Simulation summary

Formula, Space group, experiment, Functional, Remark, Result
ordered GaAs0.75P0.25, P-43m, "GaAs0.75P0.25 (alloy, F-43m): band gap 1.72 eV (film, photoluminescence)", B3LYP, -, computed bandgap energy 1.59 eV
ordered InP0.5Sb0.5, R3m, -, DFT-PBEsol, doubtful, DOS within ~0.2 eV of E_F 0.046 states/eV per atom